Fe6H (C2/m)
functional: r²SCAN
V/N: 10.4 Å³ per atom

Ga$_2$Te (P$\bar{3}$m1, No. 164)
functional: r²SCAN+rVV10
V/N: 23.6 Å³ per atom

WSe$_3$ (P3, No. 143)
functional: r²SCAN+rVV10
V/N: 22.7 Å³ per atom

Hf3Mn2RuO (F-43m)
functional: r²SCAN
V/N: 15.2 Å³ per atom

LaMnFeCrN$_4$ (P1, No. 1), spin polarization neglected
functional: r²SCAN
V/N: 11.7 Å³ per atom

VOsSi (Pnma, No. 62)
functional: r²SCAN
V/N: 13.9 Å³ per atom

CaIn$_2$ (Fd$\bar{3}$m, No. 227)
functional: r²SCAN
V/N: 26.8 Å³ per atom

Ta2VNi6Ga3 (P63/mmc)
functional: r²SCAN
V/N: 13.0 Å³ per atom

Bi$_2$ZrSnS$_6$ (P2$_1$/m, No. 11)
functional: r²SCAN+rVV10
V/N: 25.3 Å³ per atom

Al5N4 (P-3m1)
functional: r²SCAN
V/N: 9.2 Å³ per atom

BaMoAgP$_3$ (P4/mmm, No. 123)
functional: r²SCAN
V/N: 21.0 Å³ per atom

Sc$_2$Si$_5$Sb$_3$ (R$\bar{3}$m, No. 166)
functional: r²SCAN+rVV10
V/N: 21.2 Å³ per atom

FeO (C2/c, No. 15)
functional: r²SCAN+U
V/N: 10.3 Å³ per atom
observed: FeO (R-3m): volume = 10.05 Å³/atom (10 K, diffraction)

SrCuScF$_6$ (P$\bar{1}$, No. 2)
functional: r²SCAN
V/N: 12.2 Å³ per atom

Ba2Ag2Te3 (R-3m)
functional: r²SCAN
V/N: 34.9 Å³ per atom

NiFe3O5F (C2)
functional: r²SCAN+U
V/N: 10.2 Å³ per atom